## CdI2-type MnO2
HSE06+D3 results
highest vibration at Γ, without the longitudinal shift, in HSE06: 645 cm⁻¹
share of the strongest infrared line in the strength of all, in HSE06: 98 %
strength of the strongest infrared line in HSE06: 3418 km/mol per formula unit
strength per volume of all the infrared lines in HSE06: 110.61 km/mol per Å³
frequency of the strongest infrared line in HSE06: 463 cm⁻¹
measured: MnO2 (lambda, delithiated spinel, Fd-3m): highest zone-centre phonon = 640 cm⁻¹ (powder, ex situ Raman mapping)

## spinel Cr4FeLiO8
HSE06 results
highest vibration at Γ, without the longitudinal shift, in HSE06: 703 cm⁻¹
strength of the strongest infrared line in HSE06: 4329 km/mol per formula unit
strength per volume of all the infrared lines in HSE06: 66.18 km/mol per Å³
share of the strongest infrared line in the strength of all, in HSE06: 46 %
frequency of the strongest infrared line in HSE06: 461 cm⁻¹

## trigonal CaIr2O6 (calcium iridium oxide) [P-31m, no. 162]
HSE06 results
highest vibration at Γ, without the longitudinal shift, in HSE06: 702 cm⁻¹
strength of the strongest infrared line in HSE06: 4942 km/mol per formula unit
strength per volume of all the infrared lines in HSE06: 63.03 km/mol per Å³
share of the strongest infrared line in the strength of all, in HSE06: 67 %
frequency of the strongest infrared line in HSE06: 548 cm⁻¹

## cubic CaIn2O4 (calcium indium oxide) [Fd-3m, no. 227]
HSE06 results
highest vibration at Γ, without the longitudinal shift, in HSE06: 605 cm⁻¹
strength of the strongest infrared line in HSE06: 3162 km/mol per formula unit
strength per volume of all the infrared lines in HSE06: 42.91 km/mol per Å³
share of the strongest infrared line in the strength of all, in HSE06: 74 %
frequency of the strongest infrared line in HSE06: 347 cm⁻¹

## Hg2Ni2OF6 [Fd-3m]
HSE06 results
highest vibration at Γ, without the longitudinal shift, in HSE06: 507 cm⁻¹
scattering efficiency of the strongest Raman line above 50 cm⁻¹ in HSE06: 223.8 10⁻⁹ per cm and steradian
scattering efficiency of all the Raman lines above 50 cm⁻¹, longitudinal ones aside, in HSE06: 303.2 10⁻⁹ per cm and steradian
share of the strongest Raman line in the spectrum's area, in HSE06: 74 %
frequency of the strongest Raman line in HSE06: 184 cm⁻¹

## tetragonal Li2FeF6 (lithium iron fluoride) [P42/mnm, no. 136]
HSE06 results
highest vibration at Γ, without the longitudinal shift, in HSE06: 725 cm⁻¹
strength of the strongest infrared line in HSE06: 589 km/mol per formula unit
strength per volume of all the infrared lines in HSE06: 32.55 km/mol per Å³
share of the strongest infrared line in the strength of all, in HSE06: 19 %

## rock-salt MgSe
HSE06+D3 results
highest vibration at Γ, without the longitudinal shift, in HSE06: 212 cm⁻¹
share of the strongest infrared line in the strength of all, in HSE06: 100 %
strength of the strongest infrared line in HSE06: 898 km/mol per formula unit
strength per volume of all the infrared lines in HSE06: 23.18 km/mol per Å³
frequency of the strongest infrared line in HSE06: 212 cm⁻¹

## LaSc3S6 [P21/m]
HSE06 results
highest vibration at Γ, without the longitudinal shift, in HSE06: 370 cm⁻¹
strength of the strongest infrared line in HSE06: 843 km/mol per formula unit
strength per volume of all the infrared lines in HSE06: 33.46 km/mol per Å³
share of the strongest infrared line in the strength of all, in HSE06: 12 %

## orthorhombic GaVO4 (gallium vanadium oxide) [Cmcm, no. 63]
HSE06 results
highest vibration at Γ, without the longitudinal shift, in HSE06: 1000 cm⁻¹
strength of the strongest infrared line in HSE06: 1527 km/mol per formula unit
strength per volume of all the infrared lines in HSE06: 79.63 km/mol per Å³
share of the strongest infrared line in the strength of all, in HSE06: 28 %
frequency of the strongest infrared line in HSE06: 663 cm⁻¹

## orthorhombic Fe2TiO5 (iron titanium oxide) [Cmcm, no. 63]
HSE06 results
highest vibration at Γ, without the longitudinal shift, in HSE06: 801 cm⁻¹
strength of the strongest infrared line in HSE06: 3078 km/mol per formula unit
strength per volume of all the infrared lines in HSE06: 120.12 km/mol per Å³
share of the strongest infrared line in the strength of all, in HSE06: 28 %
frequency of the strongest infrared line in HSE06: 460 cm⁻¹

## monoclinic Ag2HgS2Se2Sn [C2, no. 5]
HSE06 results
highest vibration at Γ, without the longitudinal shift, in HSE06: 326 cm⁻¹
strength of the strongest infrared line in HSE06: 376 km/mol per formula unit
strength per volume of all the infrared lines in HSE06: 8.35 km/mol per Å³
share of the strongest infrared line in the strength of all, in HSE06: 21 %

## tetragonal GeO8Ti3 [I-42m, no. 121]
HSE06 results
highest vibration at Γ, without the longitudinal shift, in HSE06: 826 cm⁻¹
strength of the strongest infrared line in HSE06: 4473 km/mol per formula unit
strength per volume of all the infrared lines in HSE06: 162.10 km/mol per Å³
share of the strongest infrared line in the strength of all, in HSE06: 24 %
frequency of the strongest infrared line in HSE06: 554 cm⁻¹

## orthorhombic HIO3 [P212121, no. 19]
HSE06+D3 results
highest vibration at Γ, without the longitudinal shift, in HSE06: 3212 cm⁻¹
share of the strongest infrared line in the strength of all, in HSE06: 39 %
strength of the strongest infrared line in HSE06: 1900 km/mol per formula unit
strength per volume of all the infrared lines in HSE06: 79.44 km/mol per Å³
frequency of the strongest infrared line in HSE06: 3182 cm⁻¹

## ZnMnF6 [R-3]
HSE06 results
highest vibration at Γ, without the longitudinal shift, in HSE06: 658 cm⁻¹
strength of the strongest infrared line in HSE06: 1521 km/mol per formula unit
strength per volume of all the infrared lines in HSE06: 30.19 km/mol per Å³
share of the strongest infrared line in the strength of all, in HSE06: 50 %
frequency of the strongest infrared line in HSE06: 591 cm⁻¹

## monoclinic NaCu3F7 (sodium copper fluoride) [C2/c, no. 15]
HSE06 results
highest vibration at Γ, without the longitudinal shift, in HSE06: 571 cm⁻¹
strength of the strongest infrared line in HSE06: 382 km/mol per formula unit
strength per volume of all the infrared lines in HSE06: 15.92 km/mol per Å³
share of the strongest infrared line in the strength of all, in HSE06: 18 %
frequency of the strongest infrared line in HSE06: 447 cm⁻¹

## Ga2AlN3 [Imm2]
HSE06 results
highest vibration at Γ, without the longitudinal shift, in HSE06: 718 cm⁻¹
strength of the strongest infrared line in HSE06: 1639 km/mol per formula unit
strength per volume of all the infrared lines in HSE06: 85.12 km/mol per Å³
share of the strongest infrared line in the strength of all, in HSE06: 29 %
frequency of the strongest infrared line in HSE06: 597 cm⁻¹

## Ni2Mn3O8 [C2/m]
HSE06 results
highest vibration at Γ, without the longitudinal shift, in HSE06: 737 cm⁻¹
strength of the strongest infrared line in HSE06: 2719 km/mol per formula unit
strength per volume of all the infrared lines in HSE06: 89.27 km/mol per Å³
share of the strongest infrared line in the strength of all, in HSE06: 24 %
frequency of the strongest infrared line in HSE06: 468 cm⁻¹

## monoclinic NaS2Sb [C2/m, no. 12]
HSE06 results
highest vibration at Γ, without the longitudinal shift, in HSE06: 334 cm⁻¹

## tetragonal BaMgBiF (barium magnesium bismuth fluoride) [P4/nmm, no. 129]
HSE06 results
highest vibration at Γ, without the longitudinal shift, in HSE06: 272 cm⁻¹
scattering efficiency of the strongest Raman line above 50 cm⁻¹ in HSE06: 1341.4 10⁻⁹ per cm and steradian
scattering efficiency of all the Raman lines above 50 cm⁻¹, longitudinal ones aside, in HSE06: 2510.4 10⁻⁹ per cm and steradian
share of the strongest Raman line in the spectrum's area, in HSE06: 53 %
frequency of the strongest Raman line in HSE06: 87 cm⁻¹

## rhombohedral Bi2S4Sr3Te2 [R-3m, no. 166]
HSE06+D3 results
highest vibration at Γ, without the longitudinal shift, in HSE06: 284 cm⁻¹
share of the strongest infrared line in the strength of all, in HSE06: 29 %
strength of the strongest infrared line in HSE06: 1674 km/mol per formula unit
strength per volume of all the infrared lines in HSE06: 18.89 km/mol per Å³

## trigonal SrNi2F6 (strontium nickel fluoride) [P-31m, no. 162]
HSE06 results
highest vibration at Γ, without the longitudinal shift, in HSE06: 457 cm⁻¹
strength of the strongest infrared line in HSE06: 1076 km/mol per formula unit
strength per volume of all the infrared lines in HSE06: 14.45 km/mol per Å³
share of the strongest infrared line in the strength of all, in HSE06: 59 %
frequency of the strongest infrared line in HSE06: 352 cm⁻¹

## rhombohedral Dy3CrO6 (dysprosium chromium oxide) [R-3, no. 148]
HSE06 results
highest vibration at Γ, without the longitudinal shift, in HSE06: 644 cm⁻¹
strength of the strongest infrared line in HSE06: 1660 km/mol per formula unit
strength per volume of all the infrared lines in HSE06: 58.01 km/mol per Å³
share of the strongest infrared line in the strength of all, in HSE06: 21 %

## orthorhombic Cs2GeTe4 [Pnma, no. 62]
HSE06+D3 results
highest vibration at Γ, without the longitudinal shift, in HSE06: 247 cm⁻¹
scattering efficiency of the strongest Raman line above 50 cm⁻¹ in HSE06: 38741.7 10⁻⁹ per cm and steradian
share of the strongest Raman line in the spectrum's area, in HSE06: 28 %
scattering efficiency of all the Raman lines above 50 cm⁻¹, longitudinal ones aside, in HSE06: 140518 10⁻⁹ per cm and steradian

## monoclinic CuCd2AlS4 (copper cadmium aluminum sulfide) [Cm, no. 8]
HSE06 results
highest vibration at Γ, without the longitudinal shift, in HSE06: 455 cm⁻¹
strength of the strongest infrared line in HSE06: 468 km/mol per formula unit
strength per volume of all the infrared lines in HSE06: 12.61 km/mol per Å³
share of the strongest infrared line in the strength of all, in HSE06: 20 %